How well do first-principles methods describe Ba3Ge4 (P42/mnm)?

Volume
- calculated, PBEsol: 29.73 Å³/atom
- lab: 31.93 Å³/atom (diffraction)